First-principles data

1. Mg4Au2Zn intermetallic [No. 166]: r²SCAN lattice parameter a 4.574 Å, lattice parameter c 22.00 Å
2. monazite-type SrSeO4: HSE06 lattice parameter a 6.911 Å, cell parameter along the b axis 7.390 Å, lattice parameter c 8.674 Å, volumetric mass density 4.314 g/cm³, average nearest-neighbour interatomic distance 1.791 Å, β (conventional cell) 126.7 deg; vs experimental value: b = 7.34 Å (single crystal, single-crystal X-ray diffraction, on the paper's own axes), density = 4.25 g/cm³
3. La3Ga5SnO14 [P321]: r²SCAN lattice parameter a 8.281 Å, lattice parameter c 5.167 Å; vs experimental value: a = 8.251, c = 5.146 Å (structure refinement)
4. 2H-YCuO2 [No. 194], copper-site vanadium, 1/8 substitution: r²SCAN lattice parameter a 3.545 Å, lattice parameter c 11.33 Å, average of the 2 shortest interatomic distances from the doping site 1.812 Å, volumetric strain based on volume per atom 0.659 %
5. niobium vanadium oxide (NbVO5) [No. 62], vanadium-site magnesium, 1/4 substitution: r²SCAN lattice parameter a 12.11 Å, cell parameter along the b axis 5.582 Å, lattice parameter c 7.094 Å, average of the 4 shortest interatomic distances from the doping site 1.932 Å, volumetric strain based on volume per atom 3.827 %
6. Si2CGe [No. 35], germanium-site arsenic (site 2 of 2), 12.5% As-doped: r²SCAN lattice parameter a 7.022 Å, cell parameter along the b axis 14.04 Å, lattice parameter c 4.868 Å, average of the 4 shortest interatomic distances from the doping site 2.352 Å, volumetric strain based on volume per atom -0.294 %
7. barium scandium tin oxide (Ba2ScSnO6) [No. 225]: r²SCAN lattice parameter a 8.317 Å
8. silver indium gallium oxide (Ag2InGaO4) [No. 164]: r²SCAN lattice parameter a 3.135 Å, lattice parameter c 12.58 Å
9. eta2-AlCu [C2/m], Pd substituting for Cu (site 2 of 3), 1 in 15: r²SCAN lattice parameter a 11.99 Å, cell parameter along the b axis 4.076 Å, lattice parameter c 6.876 Å, average of the 11 shortest interatomic distances from the doping site 2.617 Å, volumetric strain based on volume per atom 0.975 %
10. GaB2P2Sb [No. 156]: r²SCAN lattice parameter a 3.600 Å, lattice parameter c 8.907 Å, volumetric mass density 4.568 g/cm³, average nearest-neighbour interatomic distance 2.121 Å, min. internuclear distance 1.951 Å
11. LaCo2AsN [Cmcm]: PBEsol lattice parameter a 3.745 Å, cell parameter along the b axis 10.90 Å, lattice parameter c 6.842 Å, volumetric mass density 8.221 g/cm³, average nearest-neighbour interatomic distance 2.088 Å, average distance from Co to the nearest atom 1.825 Å; vs experimental value: a = 3.76, b = 11.167, c = 7.019 Å (300 K, powder X-ray diffraction, on the paper's own axes)
12. Ga7P2As3Sb2 [No. 160], phosphorus-site nitrogen (site 1 of 2), 25% N-doped: r²SCAN lattice parameter a 4.034 Å, lattice parameter c 68.95 Å, average of the 4 shortest interatomic distances from the doping site 2.271 Å, volumetric strain based on volume per atom -2.575 %
13. Ru2GaB [P21/m]: r²SCAN lattice parameter a 2.952 Å, cell parameter along the b axis 5.954 Å, lattice parameter c 5.574 Å
14. Co5Ga3 intermetallic [No. 65], gallium-site cadmium (8-fold site), 1/12 substitution: r²SCAN lattice parameter a 5.722 Å, cell parameter along the b axis 8.138 Å, lattice parameter c 4.047 Å, average of the 8 shortest interatomic distances from the doping site 2.576 Å, volumetric strain based on volume per atom 1.749 %
15. 1T-PtS2, platinum-site cobalt, 5.56% Co-doped: r2SCAN+rVV10 lattice parameter a 3.550 Å, lattice parameter c 4.981 Å, average of the 6 shortest interatomic distances from the doping site 2.283 Å, volumetric strain based on volume per atom -2.945 %
16. Sc3Rh4Zn intermetallic [No. 166]: r²SCAN lattice parameter a 4.458 Å, lattice parameter c 21.79 Å
17. Ta7Ir6 intermetallic [No. 166], tantalum-site tungsten (15-fold site), 1/28 substitution: r²SCAN lattice parameter a 5.250 Å, lattice parameter c 26.74 Å, average of the 15 shortest interatomic distances from the doping site 3.028 Å, volumetric strain based on volume per atom -0.220 %
18. calcium iodide (CaI2) [No. 166]: r2SCAN+D3(BJ) lattice parameter a 4.477 Å, lattice parameter c 21.11 Å
19. strontium gallium germanide (Sr2Ga2Ge) [No. 12]: r²SCAN lattice parameter a 12.09 Å, cell parameter along the b axis 4.240 Å, lattice parameter c 11.48 Å, volumetric mass density 4.746 g/cm³, average nearest-neighbour interatomic distance 2.807 Å, β (conventional cell) 112.9 deg
20. Sn2F3Cl [P213]: HSE06 lattice parameter a 7.956 Å
21. PdAu6Sn intermetallic [No. 187], tin-site antimony, 1/6 substitution: r²SCAN lattice parameter a 5.832 Å, lattice parameter c 4.839 Å, average of the 12 shortest interatomic distances from the doping site 2.953 Å, volumetric strain based on volume per atom 0.221 %
22. palladium silver oxide (PdAgO2) [No. 10]: r²SCAN lattice parameter a 6.205 Å, cell parameter along the b axis 3.021 Å, lattice parameter c 6.340 Å
23. LaRh4Sn6 intermetallic [No. 121]: r²SCAN lattice parameter a 7.016 Å, lattice parameter c 9.646 Å, volumetric mass density 8.833 g/cm³, average nearest-neighbour interatomic distance 2.664 Å, min. internuclear distance 2.582 Å
24. Cu3Au-type VPt3, vanadium-site arsenic, 25% As-doped: r²SCAN lattice parameter a 3.920 Å, average of the 12 shortest interatomic distances from the doping site 2.804 Å, volumetric strain based on volume per atom 1.482 %